Simulation summary

KYSe2 (R-3m), on the lattice of KYS2 by DFT (r2SCAN) => theoretical band gap 2.06 eV
delta-AuSn (P63/mmc), +1% biaxial strain in the (11-20) plane by DFT-PBE => theoretical band gap 0.00 eV [experiment: unstrained AuSn (B8_1, P63/mmc): band gap 0 eV (a metal, no gap)]
hafnon (hafnium silicate) by PBE0@PBE => theoretical band gap 8.19 eV [experiment: HfSiO4 (amorphous): band gap 6.0 eV]
NbO (Pm-3m) by SCAN => theoretical band gap 0.00 eV [experiment: band gap 0 eV (a metal, no gap)]
cubic strontium chloride, +0.5% biaxial strain in the (110) plane by PBE+D3(BJ) => theoretical band gap 5.18 eV [experiment: unstrained SrCl2 (Fm-3m): band gap 7.5 eV]
hexagonal lanthanum oxide (P-3m1), at 7.5 GPa by PBE0@PBE => theoretical band gap 6.38 eV [experiment: La2O3 (P-3m1) at ambient pressure: band gap 5.5 eV (optical edge)]
Nb2C (P-3m1), at 12 GPa by DFT (LDA) => theoretical band gap 0.00 eV [experiment: NbC0.5 (alloy, orthorhombic) at ambient pressure: band gap 0 eV (a metal, no gap)]
K4HgP2 (R-3m) by PBE0@PBE => theoretical band gap 2.32 eV
InAl2P2As (I-4m2) by HSE06@PBE => theoretical band gap 2.18 eV
TaPt2Ga (Fm-3m) by DFT-PBEsol => theoretical band gap 0.00 eV
BaSr2Al3Si3H3 (R3) by DFT (LDA) => theoretical band gap 0.45 eV
sodium hexafluorophosphate (Fm-3m), +4.5% biaxial strain in the (001) plane, other dimensions held by HSE06@PBE => theoretical band gap 9.47 eV
cuprite-type silver oxide by RPBE (remark: doubtful: so small a gap may close between the k-points) => theoretical band gap 0.09 eV [experiment: optical gap 1.34 eV (roughly, from a Tauc plot that assumes an indirect gap, at an unstated temperature, by diffuse reflectance, on a powder)]
KTaO3 (Pm-3m), +2.4% biaxial strain in the (001) plane, other dimensions held by GW (G0W0@PBE) => theoretical band gap 3.16 eV [experiment: KTaO3 (Pm-3m): band gap 3.6 eV (n-type)]
BaAlGeH (P3m1), +2% biaxial strain in the (0001) plane, other dimensions held by HSE06@PBE => theoretical band gap 1.09 eV
B2AlP2Sb (I-4m2) by HSE06@PBE => theoretical band gap 0.87 eV
zinc-blende boron phosphide (F-43m) by PBE0@PBE => theoretical band gap 2.59 eV [experiment: band gap 2.0 eV (adamantine, 300 K)]
MgZnSSe (Pmm2) by HSE06@PBE => theoretical band gap 3.10 eV
MgMoN2 (P63/mmc), +1% biaxial strain in the (0001) plane by DFT-PBE => theoretical band gap 0.53 eV
tetragonal germanium dioxide by DFT-PBEsol => theoretical band gap 1.57 eV [experiment: band gap 4.68 eV (rutile)]
ZrMo2 Laves phase, +1.2% biaxial strain in the (001) plane by DFT-PBEsol => theoretical band gap 0.00 eV [experiment: unstrained ZrMo2 (Laves, Fd-3m): band gap 0 eV (a metal, no gap)]
HfPtSi (F-43m) by hybrid DFT (HSE06) => theoretical band gap 1.74 eV
BeHgS2 (P-4m2) by hybrid DFT (HSE06) => theoretical band gap 2.10 eV
CaMg2Bi2 (P-3m1) by HSE06@PBE => theoretical band gap 1.17 eV